Computed values

- titanium vanadium oxide (TiVO4) in I4_1md, tetragonal: r2SCAN+U (remark: without LO-TO splitting) maximum zone-center phonon frequency (no LO-TO splitting) 819 1/cm
- copper zinc titanium oxide (CuZnTiO4) in Imma, orthorhombic: r2SCAN+U (remark: without LO-TO splitting) maximum zone-center phonon frequency (no LO-TO splitting) 694 1/cm
- Pb4Zr3GeO12 in R3m: hybrid DFT (HSE06) (remark: without LO-TO splitting) maximum zone-center phonon frequency (no LO-TO splitting) 822 1/cm
- CaScTaNbO3N3 in R3, rhombohedral: hybrid DFT (HSE06) (remark: without LO-TO splitting) maximum zone-center phonon frequency (no LO-TO splitting) 942 1/cm
- BeAl3As3Te in Pmn2_1, orthorhombic: HSEsol (remark: without LO-TO splitting) maximum zone-center phonon frequency (no LO-TO splitting) 523 1/cm
- MgZr4N6 in C2/m: hybrid DFT (HSE06) (remark: without LO-TO splitting) maximum zone-center phonon frequency (no LO-TO splitting) 716 1/cm
- MoTe2 (molybdenum ditelluride) in R3m, rhombohedral: HSE06+D3 (remark: without LO-TO splitting) maximum zone-center phonon frequency (no LO-TO splitting) 309 1/cm [experimental value: MoTe2 (P63/mmc): highest zone-centre phonon = 290 cm⁻¹ (micro-Raman)]
- Ca3CdO4 in Pm-3m: DFT (r2SCAN) (remark: without LO-TO splitting) maximum zone-center phonon frequency (no LO-TO splitting) 391 1/cm
- Ba7SrCaSi12O15(CN2)6N8 in P1, triclinic: PBE0 (remark: without LO-TO splitting) maximum zone-center phonon frequency (no LO-TO splitting) 2305 1/cm
- MgCd3Te4 in Amm2: HSEsol (remark: without LO-TO splitting) maximum zone-center phonon frequency (no LO-TO splitting) 255 1/cm
- copper manganese titanium oxide (Cu2MnTi2O8) in Pmn2_1, orthorhombic: r2SCAN+U (remark: without LO-TO splitting) maximum zone-center phonon frequency (no LO-TO splitting) 735 1/cm
- Zn3Si2P4Te in C2: r2SCANh (remark: without LO-TO splitting) maximum zone-center phonon frequency (no LO-TO splitting) 497 1/cm
- magnesium zinc titanium oxide (Mg2Zn3Ti5O15) in Cc, monoclinic: r2SCAN+U (remark: without LO-TO splitting) maximum zone-center phonon frequency (no LO-TO splitting) 794 1/cm
- MoAl2As2S2 in R3m: DFT (r2SCAN) (remark: without LO-TO splitting) maximum zone-center phonon frequency (no LO-TO splitting) 498 1/cm
- BaSrZr2SeS5 in Pmc21: r2SCANh (remark: without LO-TO splitting) maximum zone-center phonon frequency (no LO-TO splitting) 406 1/cm
- Zr3SeS5 in Pnma, orthorhombic: r2SCAN+rVV10 (remark: without LO-TO splitting) maximum zone-center phonon frequency (no LO-TO splitting) 405 1/cm
- Na3Li3Lu4O9 in R3m: hybrid DFT (HSE06) (remark: without LO-TO splitting) maximum zone-center phonon frequency (no LO-TO splitting) 827 1/cm
- barium hafnium titanium oxide (Ba7HfTi6O21) in R3, rhombohedral: DFT (r2SCAN) (remark: without LO-TO splitting) maximum zone-center phonon frequency (no LO-TO splitting) 772 1/cm
- HfTiO4 (hafnium titanate) in C2/c, monoclinic: DFT (r2SCAN) (remark: without LO-TO splitting) maximum zone-center phonon frequency (no LO-TO splitting) 802 1/cm
- Sr2HfZrSe2S4 in P21/c: r2SCANh (remark: without LO-TO splitting) maximum zone-center phonon frequency (no LO-TO splitting) 396 1/cm
- Rb2MnZr3O2F12 in Imm2, orthorhombic: PBEsol+U (remark: without LO-TO splitting) maximum zone-center phonon frequency (no LO-TO splitting) 777 1/cm
- Na3Ag2AuS3 in Pnma: r2SCANh (remark: without LO-TO splitting) maximum zone-center phonon frequency (no LO-TO splitting) 338 1/cm
- Al6O3N4 in P63/mmc: DFT (r2SCAN) (remark: without LO-TO splitting) maximum zone-center phonon frequency (no LO-TO splitting) 823 1/cm
- titanium tungsten oxide (TiW2O8) in Cm, monoclinic: r2SCAN+U (remark: without LO-TO splitting) maximum zone-center phonon frequency (no LO-TO splitting) 1008 1/cm
- Mn3TiO8 in P-1: PBEsol+U (remark: without LO-TO splitting) maximum zone-center phonon frequency (no LO-TO splitting) 785 1/cm
- Li2Ta2OSF8 in P4/n, tetragonal: r2SCANh (remark: without LO-TO splitting) maximum zone-center phonon frequency (no LO-TO splitting) 919 1/cm
- cobalt titanium niobium oxide (CoTiNb2O8) in C2, monoclinic: r2SCAN+U (remark: without LO-TO splitting) maximum zone-center phonon frequency (no LO-TO splitting) 827 1/cm
- Na3PO4 (trisodium phosphate) in P-43n, cubic: DFT (r2SCAN) (remark: without LO-TO splitting) maximum zone-center phonon frequency (no LO-TO splitting) 1041 1/cm
- B2P2O7F2 in R-3, rhombohedral: DFT (r2SCAN) (remark: without LO-TO splitting) maximum zone-center phonon frequency (no LO-TO splitting) 1220 1/cm
- LaTaO4 (lanthanum tantalate) in C2/c, monoclinic: HSEsol (remark: without LO-TO splitting) maximum zone-center phonon frequency (no LO-TO splitting) 822 1/cm [experimental value: LaTaO4 (P21/c): highest zone-centre phonon = 832 cm⁻¹ (polycrystal, 97.5% dense, infrared reflectivity fit)]
- Zn2Si5O12 in P2_1, monoclinic: DFT (r2SCAN) (remark: without LO-TO splitting) maximum zone-center phonon frequency (no LO-TO splitting) 1219 1/cm
- TiNb2O7 (titanium niobium oxide) in P1, triclinic: hybrid DFT (HSE06) (remark: without LO-TO splitting) maximum zone-center phonon frequency (no LO-TO splitting) 1073 1/cm [experimental value: TiNb2O7 (monoclinic Wadsley-Roth, C2/m): highest zone-centre phonon = 998.1 cm⁻¹ (powder, nanostructure, Raman spectroscopy)]